Simulation summary

FeCoNi<sub>3</sub> intermetallic [Cmcm, no. 63]
functional: WC
near-Fermi-level density of states (DOS, window half-width ≈ 0.2 eV): 0.930 states/eV per atom
spin polarisation near the Fermi level: -65.63 %
maximum local spin moment: 2.683 μB

BaCO<sub>3</sub> [Ama2, no. 40], K<sub>Ba</sub> center, 25% K
functional: PBEsol+D3(BJ)
net spin magnetization integrated over the cell: 0.999 μB
maximum local spin moment: 0.086 μB

PtNi<sub>2</sub> intermetallic [I4<sub>1</sub>/amd, no. 141], (001) face, 16.5 Å film
functional: r²SCAN
surface energy γ: 2.08 J/m^2

TiAgZnIn [P4mm]
functional: HSE06
computed energy gap: 0.00 eV

Y<sub>2</sub>Fe<sub>3</sub>Al intermetallic [P6<sub>3</sub>/mmc, no. 194], (10-10) face, 13.4 Å film
functional: r2SCAN+rVV10
computed energy gap: 0.00 eV

InGa5Se2S4 [Cm]
functional: HSE12
computed largest energy gap near the Fermi level: 2.350 eV
computed HOMO-LUMO gap: 2.350 eV

beta-gallium telluride, substitutional Au on the Te site, 1 in 16
functional: r2SCAN+D3(BJ)
ΔE<sub>sub</sub>: 1.90 eV

hafnium nickel germanide HfNiGe [F-43m, no. 216], (110) face, 12.3 Å film
functional: SevenNet-l3i5 (machine-learned potential)
surface energy γ: 1.57 J/m^2

ordered Mg<sub>0.8</sub>Zn<sub>0.2</sub>In (101) [P4/mmm, no. 123], 6.3 Å film
functional: LDA
computed energy gap: 0.00 eV

orthorhombic PVO<sub>4</sub> [Cmcm, no. 63], neutral v<sub>P</sub> center, 36-atom cell, from the pure elements
functional: r2SCAN+D3(BJ)-ATM
remark: not the ground state; doubtful: it includes the strain energy of another functional's geometry
defect formation energy: 6.05 eV

rhombohedral BaBiO<sub>3</sub> (10-10) [R-3, no. 148], 7.1 Å film
functional: vdW-DF3-opt2
remark: doubtful: it includes the strain energy of another functional's geometry
surface energy γ: 0.85 J/m^2

TaNb<sub>5</sub>W intermetallic [Cm, no. 8]
functional: r²SCAN
mass density: 11.14 g/cm3
⟨d<sub>NN</sub>⟩: 2.812 Å
lattice parameter along the a axis: 10.38 Å
lattice parameter b: 3.271 Å
lattice constant c: 7.354 Å
β angle of the conventional unit cell: 98.20 °

InSiTe<sub>3</sub> [P-31m, no. 162], sheet, 1 layer
functional: r2SCAN+D4
IP: 5.47 eV

tetragonal WO<sub>3</sub> [P4/ncc, no. 130], Er<sub>W</sub> center, 12.5% Er
functional: PBEsol
net spin magnetization integrated over the cell: 6 μB
maximum local spin moment: 3.123 μB

cesium rubidium palladium selenide CsRbPdSe<sub>2</sub> [Imm2, no. 44], (100) face, 7.6 Å film
functional: PBEsol
computed minimum vertical band gap: 0.417 eV

lanthanum vanadium oxide LaVO<sub>3</sub> [Pnma, no. 62]
functional: HISS
remark: not the ground state
maximum local spin moment: 1.630 μB
experiment: ordered moment = 1.2 μB (for V)

MnFeAl<sub>2</sub> intermetallic [Cmcm, no. 63], (110) face, 12.2 Å film
functional: r²SCAN
remark: doubtful
near-Fermi-level density of states (DOS, window half-width ≈ 0.2 eV): 0.494 states/eV per atom
spin polarisation near the Fermi level: -27.43 %
maximum local spin moment: 3.361 μB

FeCo<sub>4</sub> intermetallic [I4/m, no. 87], (100) face, 9.4 Å film
functional: HSE06
net magnetization: 2.25 μ_B/atom

SrMg<sub>2</sub>Rh intermetallic [R3m, no. 160], Cd<sub>Mg</sub> center (site 1 of 2), 1 in 16
functional: PBEsol
ΔE<sub>sub</sub>: -0.26 eV

gallium telluride Ga<sub>2</sub>Te<sub>5</sub> [I4/m, no. 87], (101) face, 10.3 Å film
functional: PBEsol
computed energy gap: 0.94 eV
experiment: Ga2Te5 (I4/m): smallest direct gap = 1.36 eV (film, optical absorption corrected for scattering)

NbMoTi2O8 [C222]
functional: HSE06
maximum local spin moment: 2.426 μB

Ag<sub>4</sub>In intermetallic [I4/m, no. 87], Li<sub>Ag</sub> center, 3.12% Li
functional: PBEsol
remark: doubtful
near-Fermi-level density of states (DOS, window half-width ≈ 0.4 eV): 0.258 states/eV per atom

orthorhombic Cu2ZnGeS2Te2 [No. 42]
functional: r2SCAN-L
near-Fermi-level density of states (DOS, window half-width ≈ 0.4 eV): 0.150 states/eV per atom

palladium arsenide Pd<sub>2</sub>As [Cc, no. 9], neutral V<sub>Pd</sub> center (next to 4 As and 8 Pd), 36-atom cell, As-rich
functional: SOGGA
remark: doubtful: it includes the strain energy of another functional's geometry
defect formation energy: 0.82 eV

SbSe [P-3m1], S substituting for Se (site 3 of 3), 1 in 24
functional: rVV10
ΔE<sub>sub</sub>: -0.16 eV

silver gallium telluride AgGaTe<sub>2</sub> [R3m, no. 160], (11-20) face, 8.9 Å film
functional: rMS-RPBEl
conduction band minimum below the vacuum level: 4.16 eV

titanium tin carbide Ti<sub>3</sub>SnC [Cmcm, no. 63]
functional: OFR2
near-Fermi-level density of states (DOS, window half-width ≈ 0.4 eV): 0.676 states/eV per atom

yttrium nickel oxide Y<sub>2</sub>Ni<sub>2</sub>O<sub>7</sub> [Fd-3m, no. 227], N<sub>O</sub> center (next to 2 Ni), 1 in 28
functional: r²SCAN
computed largest energy gap near the Fermi level: 0.770 eV
computed HOMO-LUMO gap: 0.770 eV

silver chromium gallium fluoride Ag<sub>2</sub>CrGaF<sub>8</sub> [Cmmm, no. 65], (010) face, 11.4 Å film
functional: PBEsol
IP: 6.03 eV

iron gallium silicide Fe<sub>3</sub>Ga<sub>2</sub>Si<sub>4</sub> [Cmcm, no. 63]
functional: SevenNet-0 (machine-learned potential)
cell volume per atom: 12.5 Å³ per atom

ScAgP<sub>2</sub>O<sub>7</sub> [C2, no. 5], neutral V<sub>O</sub> center (site 3 of 4), 33-atom cell
functional: PBEsol
avg. 1NN radial relaxation around the defect (+ outward, − inward): 0.007 Å
maximum host-atom displacement: 1.299 Å

Ir<sub>4</sub>Rh intermetallic [R-3m, no. 166], (10-11) face, 9.3 Å film
functional: r²SCAN
⟨d<sub>NN</sub>⟩: 2.627 Å
separation of the film's two opposite outermost atomic planes: 8.527 Å
separation of the closest pair of atoms: 2.592 Å